MnP-type PtGe [Pnma], (100) facet, 8.6-Å-thick slab
functional: DFT (LDA)
work function φ: 5.06 eV

LiNbO3-type MgSiO3
functional: rigid-ion Morse (force field)
volume per atom: 8.9 Å³ per atom
expt.: MgSiO3 (Pbca): volume 10.41 Å³/atom (diffraction)

ordered MgS0.25Se0.75 [P-6m2]
functional: DFT (r2SCAN)
volume per atom: 23.7 Å³ per atom

Zr4Co7Si6 [Im-3m], Cu substituting for Co (6-fold site), 1 in 14
functional: DFT (PBE)
remark: doubtful
DOS within ~0.4 eV of EF: 0.477 states/eV per atom

Ti4HgPbC2 [P-6m2], neutral Hg on the Pb site, relative to the pure elements, supercell of 32 atoms
functional: DFT (PBEsol)
ΔEf: -0.39 eV

rhombohedral WS2, 2D form, 2L
functional: DFT (PBEsol)
computed band-gap energy: 1.34 eV
expt.: WS2 (R3m): band gap 2.38 eV (nanostructure, 1 layer, 295 K, scanning tunnelling spectroscopy)

AuCu3Sn4 [P2/m], In dopant on a Sn site (next to 2 Au and 4 Cu), 1 out of 16
functional: DFT (r2SCAN)
DOS within ~0.4 eV of EF: 0.337 states/eV per atom

ordered Hf0.5Zr0.5O2 [P2_1/m], (010) facet, 5.4-Å-thick slab
functional: DFT (PBEsol)
remark: doubtful: it includes the strain energy of another functional's geometry
surface energy γ: 1.69 J m⁻²